| Compound | Space group | Case | experimental value | Functional | Result |
|---|---|---|---|---|---|
| ilmenite-type zinc metatitanate | - | Mo at the Ti position, 1 of 8 replaced | - | r2SCAN | a-axis length 5.087 angstrom; length of lattice vector c 13.90 angstrom; average distance from the dopant site to its 6 nearest neighbors 2.028 angstrom; relative change in volume per atom 0.849 % |
| B33 AlZr | - | - | a = 3.359, b = 10.887, c = 4.274 Å (polycrystal, X-ray powder films, on the paper's own axes) | r2SCAN | a-axis length 3.370 angstrom; lattice constant b 10.90 angstrom; length of lattice vector c 4.274 angstrom |
| tetragonal Ti<sub>5</sub>Te<sub>4</sub> | I4/m, no. 87 | Pt at the Ti position (12-fold site), 1 of 15 replaced | - | r2SCAN | a-axis length 10.24 angstrom; length of lattice vector c 3.741 angstrom; average distance from the dopant site to its 12 nearest neighbors 2.925 angstrom; relative change in volume per atom 0.354 % |
| Zr | Fm-3m | - | - | r2SCAN | a-axis length 4.536 angstrom |
| orthorhombic Cu<sub>2</sub>Ca<sub>3</sub>O<sub>5</sub> | Immm, no. 71 | - | - | r2SCAN | a-axis length 3.215 angstrom; lattice constant b 3.800 angstrom; length of lattice vector c 19.79 angstrom; density 4.497 g/cm3; mean distance to the closest neighbouring atom 2.051 angstrom; minimum distance between any two atoms 1.900 angstrom |
| tetragonal Nb<sub>4</sub>Ta | I4/m, no. 87 | Mo at the Ta position, 1 of 5 replaced | - | r2SCAN | a-axis length 7.370 angstrom; length of lattice vector c 3.297 angstrom; average distance from the dopant site to its 8 nearest neighbors 2.824 angstrom; relative change in volume per atom -0.627 % |
| hexagonal zirconium diselenide | P6<sub>3</sub>mc, no. 186 | - | - | r2SCAN+D3(BJ) | a-axis length 3.793 angstrom; length of lattice vector c 12.49 angstrom |
| PdS | P-3m1 | under +2% of biaxial strain in the (0001) plane | - | PBEsol | a-axis length 3.658 angstrom; length of lattice vector c 5.535 angstrom |